W4S5Te3 (space group P3m1) (+1% uniaxial strain along [1-100]) was studied in PBE+D3(BJ), where its atomic volume equals 19.8 Å^3/atom.
Within DFT-PBE, zinc blende cadmium selenide (space group F-43m) (+3% uniaxial strain along [001]) is found to have an atomic volume of 30.0 Å^3/atom. In the lab, unstrained CdSe (P63mc) shows a volume of 28.05 Å³/atom (diffraction).
Within DFT (r2SCAN), TiCu (space group Amm2) (-2% uniaxial strain along [100]) is found to have an atomic volume of 14.2 Å^3/atom. Experimentally, unstrained TiCu (P4/mmm) has a volume of 14.08 Å³/atom (diffraction).
Within PBE+D3, cadmium iodide (CdI2) (space group R3m) is found to have an atomic volume of 36.2 Å^3/atom. As measured, CdI2 (R3m) has a volume of 35.47 Å³/atom (diffraction).
Within PET-OMat-S+D3(BJ) (machine-learned potential), SnGeSiN4 (space group Pm) (+1% uniaxial strain along [100]) is found to have an atomic volume of 12.8 Å^3/atom.
Within PBEsol+D3(BJ), LiBeSb (space group P63mc) is found to have an atomic volume of 15.6 Å^3/atom. Measurements on it find a volume of 16.78 Å³/atom (diffraction).
wurtzite aluminum nitride (space group P63mc) (-0.75% uniaxial strain along [11-20]) was studied in MEAM (force field), where its atomic volume equals 10.4 Å^3/atom. As measured, unstrained AlN (P63mc) has a volume of 10.43 Å³/atom (diffraction).
IrCo2 (space group Immm) was studied in DFT-PBE, where its atomic volume equals 12.0 Å^3/atom.
Within DFT-PBEsol, TiTa2V5C4 (space group P3m1) (-1.5% biaxial strain in the (0001) plane) is found to have an atomic volume of 11.4 Å^3/atom.
TaNbO5 (space group P2/m) (-2.4% biaxial strain in the (001) plane) was studied in DFT (r2SCAN), where its atomic volume equals 16.6 Å^3/atom.
Within DFT-PBEsol, CdZnSi2O6 (space group R3) is found to have an atomic volume of 9.8 Å^3/atom.
Sr2Tl2NP (space group Pmmm) (at 0.5 GPa) was studied in PET-OMat-S (machine-learned potential), where its atomic volume equals 28.7 Å^3/atom.